At the DFT (PBEsol) level, CuAuO2 in R-3m (at 8 GPa) (remark: doubtful) shows a volume per atom of 11.2 A^3/atom.
At the vdW-DF2 level, SiPS3 in Pc (remark: doubtful: it includes the strain energy of another functional's geometry) shows a formation energy of -0.30 eV/atom.
According to DFT (PBEsol), hexagonal Ga₄Ti₅ in P6₃/mcm, no. 193 (+1% uniaxial strain along [0001]) has a volume per atom of 15.7 A^3/atom. As measured, unstrained Ga4Ti5 (P63/mcm) has a volume of 16.21 Å³/atom (diffraction).
At the RPBE level, rhombohedral Al₄P₃As in R3̄m, no. 166 shows a volume per atom of 17.2 A^3/atom.
According to DFT (PBEsol), ZnSiN2 in R-3m has a direction-averaged hole mass mh (harmonic mean) of 0.667 mₑ.
According to DFT (PBE), trigonal NiRu₂Ge₂Si in P3m1, no. 156 (at 12 GPa) has a DOS within ~0.2 eV of EF of 0.941 states/eV per atom.
At the DFT (r2SCAN) level, tetragonal Yb₂SO in P4/mmm, no. 123 (-1% biaxial strain in the (001) plane) shows an E(ε) − E(0) of 2.644 meV per atom and a half-trace of the in-plane stress tensor (compression negative) of -2.446 GPa.
According to hybrid DFT (HSE06), cubic indium monophosphide in F4̄3m, no. 216 (-1.2% biaxial strain in the (110) plane) has a computed smallest direct gap of 1.132 eV. In the lab, unstrained InP (zincblende, F-43m) shows a band gap of 1.42 eV (0 K).